[rVV10] Fe₆Co [#166]: net magnetic moment μ = 2.2 μ_B/atom
[DFT-HSE06] Co₃GeTe₄ [#121] (remark: doubtful): ΔEf = -0.3 eV/atom
[DFT-r2SCAN] MoRu₂Ni [#123]: average volume per atom = 13 Å³/atom
[rev-vdW-DF2] ZrPt₂Se₆ [#12]: ΔEf = -0.7 eV/atom
[DFT-r2SCAN] Th₂NAsO [#1]: ΔEf = -2.6 eV/atom
[MACE-MPA-0 (machine-learned potential)] Ti₃Ta₅ [#123] (remark: doubtful: it relaxed to a cell whose proportions differ from the given one's by over 8%): ΔEf = 0.1 eV/atom
[GFN1-xTB (tight binding)] Zr₃TiSe₈ [#65]: average volume per atom = 24 Å³/atom
[DFT-r2SCAN] W₂Co₂Ni₃ [#65]: average volume per atom = 12 Å³/atom
[SevenNet-0 (machine-learned potential)] LuCr4C4 [I4/m]: softest optical mode frequency at q = 0 (negative if unstable) = 104.0 cm⁻¹
[DFT (LDA)] MgFeIrSn [#216]: N(E) within ~0.2 eV of EF = 0.935 states/eV per atom, average vF = 3.041 10⁵ m/s, spin polarization P close to the Fermi level = -28.77 %, highest spin magnetic moment among all atomic sites = 0.181 μB
[DFT-r2SCAN] Zr₆CSn [#148]: ΔEf = -0.4 eV/atom
[DFT-PBEsol] ScAgNiGa [#186]: N(E) within ~0.2 eV of EF = 0.564 states/eV per atom
[DFT-PBEsol] zinc blende HgTe: ΔEf = -0.2 eV/atom; vs observed: formation enthalpy -7.6 kcal/mol (298 K)
[r2SCAN+SOC] RbCrS₂O₈ [#147]: net magnetic moment μ = 0.2 μ_B/atom; vs observed: saturation moment per atom 0.25 μB (powder, 1.8 K, magnetisation against field)
[PBEsol+DMFT] Fe₁₃Ga₃ [#38], pressure: 5 GPa: largest persistent d-electron local moment in the paramagnet = 2.250 μB, maximum equal-time d-shell moment = 2.562 μB
[DFT-PBEsol] AgSc₄AlSe₈ [#111]: average volume per atom = 27 Å³/atom
[rVV10] C₂H₄N₂S₂ [#14], pressure: 3 GPa (remark: without LO-TO splitting): highest Γ-point phonon frequency = 3054 cm⁻¹
[SevenNet-l3i5 (machine-learned potential)] Be₂CuInTe₄ [#121]: VRH shear modulus G = 19.99 GPa, Young's modulus E in the Hill approximation = 52.31 GPa, C11 = 62.78 GPa, C12 = 37.98 GPa, C13 = 35.89 GPa, C33 = 64.61 GPa
[EAM (force field)] Ag₅Cu₂Au [#1]: average volume per atom = 16 Å³/atom
[PET-OMAD-S+D3(BJ) (machine-learned potential)] RuO₄ [#15]: average volume per atom = 15 Å³/atom
[DFT-PBEsol] TaNbRuCo₃ [#160], +2.4% (11-20) biaxial strain: N(E) within ~0.2 eV of EF = 1.498 states/eV per atom, spin polarization P close to the Fermi level = -5.86 %, highest spin magnetic moment among all atomic sites = 0.459 μB, total energy per atom referenced to zero strain = 18.98 meV atom⁻¹, average in-plane normal stress (+ tensile, − compressive) = 9.514 GPa
[DFT-HSE06] TaRuFeTl [F-43m] (remark: doubtful): computed bandgap = 0.8 eV
[PET-OMat-S (machine-learned potential)] RhMn₃Ag₂ [#38] (remark: not the ground state; without LO-TO splitting): highest Γ-point phonon frequency = 210 cm⁻¹
[PET-MAD-S 1.6+D3(BJ) (machine-learned potential)] C₅H₅F₃GaN [#14]: average volume per atom = 10 Å³/atom